Calculated properties

crystal, symmetry, system, theory, result, observed
tetragonal ZrHfBa2O6, P4/mmm, -, DFT (PBEsol), lattice parameter along the a axis 4.172 Å; c-axis lattice parameter 8.346 Å; theoretical density 7.319 g cm⁻³; average nearest-neighbor distance ⟨dNN⟩ 2.253 Å, -
CsNi2O3, C2/m, -, PBE+U, lattice parameter along the a axis 10.43 Å; unit cell dimension b 6.148 Å; c-axis lattice parameter 7.518 Å; lattice parameter β (conventional cell) 118.4 deg, -
monoclinic Al3Cu3AgPt5, P2/m, (100) in-plane biaxial strain of -1%, DFT (PBEsol), lattice parameter along the a axis 5.611 Å; unit cell dimension b 3.527 Å; c-axis lattice parameter 8.658 Å; theoretical density 13.73 g cm⁻³; average nearest-neighbor distance ⟨dNN⟩ 2.607 Å; shortest center-to-vertex distance in the Ag coordination polyhedron 2.611 Å, -
Ag2MnSnS4, I-42m, -2% biaxial strain in the (001) plane, DFT (PBEsol), lattice parameter along the a axis 5.452 Å; c-axis lattice parameter 11.98 Å; theoretical density 4.827 g cm⁻³; average nearest-neighbor distance ⟨dNN⟩ 2.398 Å; shortest center-to-vertex distance in the Ag coordination polyhedron 2.491 Å; longest center-to-vertex distance in the Ag coordination polyhedron 2.491 Å, unstrained Ag2MnSnS4 (orthorhombic): density = 4.55 g/cm³ (calculated from X-ray cell)
orthorhombic CdSSe4, Pmn2_1, -, rev-vdW-DF2, lattice parameter along the a axis 7.677 Å; unit cell dimension b 7.110 Å; c-axis lattice parameter 6.966 Å; theoretical density 4.021 g cm⁻³; average nearest-neighbor distance ⟨dNN⟩ 2.385 Å, -
cubic TiFeLa2S6, Fm-3m, -, DFT (PBEsol), lattice parameter along the a axis 9.081 Å; theoretical density 5.090 g cm⁻³; average nearest-neighbor distance ⟨dNN⟩ 2.417 Å; shortest center-to-vertex distance in the La coordination polyhedron 3.211 Å; longest center-to-vertex distance in the La coordination polyhedron 3.211 Å, -
Sc7AlN8, C2/m, -, DFT (PBEsol), lattice parameter along the a axis 13.66 Å; unit cell dimension b 3.127 Å; c-axis lattice parameter 10.36 Å; theoretical density 4.353 g cm⁻³; average nearest-neighbor distance ⟨dNN⟩ 2.188 Å; lattice parameter β (conventional cell) 128.5 deg, -
hexagonal MoW2NbS8, P-6m2, -, PBE+D3(BJ), lattice parameter along the a axis 3.187 Å; c-axis lattice parameter 24.04 Å; theoretical density 6.382 g cm⁻³; average nearest-neighbor distance ⟨dNN⟩ 2.419 Å, -
trigonal Ge2PbC3, P3m1, -2.25% [0001] uniaxial strain, r2SCAN meta-GGA, lattice parameter along the a axis 3.407 Å; c-axis lattice parameter 8.473 Å; theoretical density 7.574 g cm⁻³; average nearest-neighbor distance ⟨dNN⟩ 1.905 Å; shortest center-to-vertex distance in the Ge coordination polyhedron 2.056 Å; longest center-to-vertex distance in the Ge coordination polyhedron 2.081 Å, -
tetragonal GeSi2, I-4m2, (001) in-plane biaxial strain of -0.5%, DFT (PBEsol), lattice parameter along the a axis 3.884 Å; c-axis lattice parameter 16.60 Å; theoretical density 3.417 g cm⁻³; average nearest-neighbor distance ⟨dNN⟩ 2.377 Å; shortest center-to-vertex distance in the Si coordination polyhedron 2.361 Å; longest center-to-vertex distance in the Si coordination polyhedron 2.398 Å, -
rhombohedral ZnPbSe2, R-3m, -, DFT (PBEsol), lattice parameter along the a axis 3.986 Å; c-axis lattice parameter 20.02 Å; theoretical density 7.786 g cm⁻³; average nearest-neighbor distance ⟨dNN⟩ 2.767 Å; shortest center-to-vertex distance in the Se coordination polyhedron 2.681 Å; longest center-to-vertex distance in the Se coordination polyhedron 3.023 Å, -
tetragonal Mn3Fe13, P4/mmm, (001) in-plane biaxial strain of +0.75%, DFT (PBEsol), lattice parameter along the a axis 5.619 Å; c-axis lattice parameter 5.486 Å; theoretical density 8.539 g cm⁻³; average nearest-neighbor distance ⟨dNN⟩ 2.410 Å; shortest center-to-vertex distance in the Fe coordination polyhedron 2.407 Å; longest center-to-vertex distance in the Fe coordination polyhedron 2.421 Å, -
orthorhombic MoHfTi2Si4, Pmm2, under an applied pressure of 6 GPa, DFT (PBE), lattice parameter along the a axis 3.575 Å; unit cell dimension b 7.512 Å; c-axis lattice parameter 4.409 Å; theoretical density 6.767 g cm⁻³; average nearest-neighbor distance ⟨dNN⟩ 2.575 Å; shortest center-to-vertex distance in the Si coordination polyhedron 2.551 Å, -
monoclinic As4S3Te3, C2/m, -, r2SCAN+rVV10, lattice parameter along the a axis 19.97 Å; unit cell dimension b 3.842 Å; c-axis lattice parameter 6.523 Å; theoretical density 5.183 g cm⁻³; average nearest-neighbor distance ⟨dNN⟩ 2.572 Å; lattice parameter β (conventional cell) 94.35 deg, -
orthorhombic Hf4CN3, Cmmm, (001) in-plane biaxial strain of -1%, DFT (PBE), lattice parameter along the a axis 6.409 Å; unit cell dimension b 9.058 Å; c-axis lattice parameter 3.256 Å; theoretical density 13.49 g cm⁻³; average nearest-neighbor distance ⟨dNN⟩ 2.260 Å; shortest center-to-vertex distance in the C coordination polyhedron 2.247 Å, -
PbVO3, P4mm, spins ferromagnetic, DFT (PBEsol), lattice parameter along the a axis 3.751 Å; c-axis lattice parameter 4.721 Å; theoretical density 7.654 g cm⁻³; average nearest-neighbor distance ⟨dNN⟩ 1.931 Å, "PbVO3 (P4mm): a = 3.804, c = 4.677 Å (300 K, diffraction)"
orthorhombic Co2P, -, -, DFT (PBEsol), lattice parameter along the a axis 5.411 Å; unit cell dimension b 3.469 Å; c-axis lattice parameter 6.532 Å; theoretical density 8.064 g cm⁻³; average nearest-neighbor distance ⟨dNN⟩ 2.164 Å; shortest center-to-vertex distance in the P coordination polyhedron 2.127 Å, "a = 5.646, b = 3.513, c = 6.608 Å (diffraction, on the paper's own axes), density = 7.4 g/cm³ (pycnometry)"
TiPd2Zn, P4/mmm, -, DFT (PBEsol), lattice parameter along the a axis 3.219 Å; c-axis lattice parameter 5.616 Å; theoretical density 9.305 g cm⁻³; average nearest-neighbor distance ⟨dNN⟩ 2.673 Å; shortest center-to-vertex distance in the Zn coordination polyhedron 2.672 Å; longest center-to-vertex distance in the Zn coordination polyhedron 2.808 Å, -
monoclinic Ti2WHfSi4, Pm, (001) in-plane biaxial strain of -1.5%, DFT (PBEsol), lattice parameter along the a axis 4.918 Å; unit cell dimension b 3.628 Å; c-axis lattice parameter 6.560 Å; theoretical density 8.091 g cm⁻³; average nearest-neighbor distance ⟨dNN⟩ 2.455 Å; shortest center-to-vertex distance in the Hf coordination polyhedron 2.576 Å, -
ScAlP2, P3m1, -, DFT (PBE), lattice parameter along the a axis 4.031 Å; c-axis lattice parameter 6.677 Å; theoretical density 2.366 g cm⁻³; average nearest-neighbor distance ⟨dNN⟩ 2.430 Å; shortest center-to-vertex distance in the Sc coordination polyhedron 2.511 Å; longest center-to-vertex distance in the Sc coordination polyhedron 2.614 Å, -
trigonal MoWS2Se2, P3m1, -, PBE+D3(BJ), lattice parameter along the a axis 3.212 Å; c-axis lattice parameter 24.87 Å; theoretical density 7.498 g cm⁻³; average nearest-neighbor distance ⟨dNN⟩ 2.458 Å; shortest center-to-vertex distance in the W coordination polyhedron 2.412 Å; longest center-to-vertex distance in the W coordination polyhedron 2.531 Å, -
monoclinic ZrHfS4, P2/m, (100) in-plane biaxial strain of -2%, PBE+D3(BJ), lattice parameter along the a axis 5.783 Å; unit cell dimension b 3.550 Å; c-axis lattice parameter 6.144 Å; theoretical density 5.240 g cm⁻³; average nearest-neighbor distance ⟨dNN⟩ 2.528 Å; shortest center-to-vertex distance in the Hf coordination polyhedron 2.524 Å, -
orthorhombic Ni3CoTi2Si6, Amm2, +2% [001] uniaxial strain, DFT (PBEsol), lattice parameter along the a axis 3.823 Å; unit cell dimension b 10.91 Å; c-axis lattice parameter 7.853 Å; theoretical density 5.059 g cm⁻³; average nearest-neighbor distance ⟨dNN⟩ 2.342 Å; shortest center-to-vertex distance in the Ni coordination polyhedron 2.338 Å, -
Ti2TaVSi4, Pmmm, -0.75% uniaxial strain along [010], r2SCAN meta-GGA, lattice parameter along the a axis 3.517 Å; unit cell dimension b 4.360 Å; c-axis lattice parameter 7.468 Å; theoretical density 6.381 g cm⁻³; average nearest-neighbor distance ⟨dNN⟩ 2.545 Å; shortest center-to-vertex distance in the Ta coordination polyhedron 2.608 Å, -
L12-ordered PtFe3, -, under an applied pressure of 3 GPa, DFT (PBE), lattice parameter along the a axis 3.714 Å; theoretical density 11.75 g cm⁻³; average nearest-neighbor distance ⟨dNN⟩ 2.626 Å, "PtFe3 (Cu3Au type (L1_2), Pm-3m) at ambient pressure: a = 3.727 Å"
orthorhombic PdAg2O2, Immm, -, DFT (PBEsol), lattice parameter along the a axis 2.985 Å; unit cell dimension b 4.499 Å; c-axis lattice parameter 9.935 Å; theoretical density 8.816 g cm⁻³; average nearest-neighbor distance ⟨dNN⟩ 2.126 Å; shortest center-to-vertex distance in the Ag coordination polyhedron 2.250 Å, "a = 3.008 Å (X-ray powder diffraction, on the paper's own axes)"
orthorhombic AlB5N6, Amm2, under an applied pressure of 8 GPa, rev-vdW-DF2, lattice parameter along the a axis 5.853 Å; unit cell dimension b 2.573 Å; c-axis lattice parameter 13.69 Å; theoretical density 2.659 g cm⁻³; average nearest-neighbor distance ⟨dNN⟩ 1.467 Å; shortest center-to-vertex distance in the Al coordination polyhedron 1.664 Å, -
trigonal Ga6In2Se5S3, P3m1, (0001) in-plane biaxial strain of -2.25%, r2SCAN+D3(BJ), lattice parameter along the a axis 3.663 Å; c-axis lattice parameter 32.60 Å; theoretical density 4.992 g cm⁻³; average nearest-neighbor distance ⟨dNN⟩ 2.436 Å; shortest center-to-vertex distance in the Ga coordination polyhedron 2.352 Å; longest center-to-vertex distance in the Ga coordination polyhedron 2.608 Å, -
monoclinic Bi2Sb2S3Te3, Cm, +0.75% [010] uniaxial strain, PBE+D3(BJ), lattice parameter along the a axis 19.36 Å; unit cell dimension b 4.172 Å; c-axis lattice parameter 7.156 Å; theoretical density 6.595 g cm⁻³; average nearest-neighbor distance ⟨dNN⟩ 2.826 Å; shortest center-to-vertex distance in the Bi coordination polyhedron 2.747 Å, -
B20 MnSi, -, -0.8% [111] uniaxial strain, DFT (PBEsol), lattice parameter along the a axis 4.465 Å; theoretical density 6.196 g cm⁻³; average nearest-neighbor distance ⟨dNN⟩ 2.257 Å; shortest center-to-vertex distance in the Si coordination polyhedron 2.247 Å; longest center-to-vertex distance in the Si coordination polyhedron 2.773 Å; ⟨ε⊥⟩ 0.174 %, "unstrained MnSi (P213): density = 5.9 g/cm³ (288 K); unstrained MnSi (cubic, P213): a = 4.557 Å"
cubic Ti4CuLiS8, F-43m, -1% [111] uniaxial strain, DFT (PBE), lattice parameter along the a axis 10.07 Å; theoretical density 3.376 g cm⁻³; average nearest-neighbor distance ⟨dNN⟩ 2.332 Å; shortest center-to-vertex distance in the Cu coordination polyhedron 2.263 Å; longest center-to-vertex distance in the Cu coordination polyhedron 2.268 Å; ⟨ε⊥⟩ 0.311 %, -
hexagonal CO2, P6_222, -, r2SCAN meta-GGA, lattice parameter along the a axis 4.246 Å; c-axis lattice parameter 4.623 Å; theoretical density 3.036 g cm⁻³; average nearest-neighbor distance ⟨dNN⟩ 1.384 Å; shortest C nearest-neighbor distance 1.384 Å, "CO2 (solid, Pa-3): density = 1582 kg/m³ (183 K)"